Computed values

Calculations on orthorhombic GeLi₂Se₄Zn (#31) with GGA-PBEsol yield a mean atomic volume of 22.9 Å³ per atom. When GeLi2Se4Zn (Pc) is measured, the volume is 23.15 Å³/atom (296 K, diffraction).
Calculations on trigonal Ba₃SSe₂ (#164) with HSE yield a mean atomic volume of 35.2 Å³ per atom.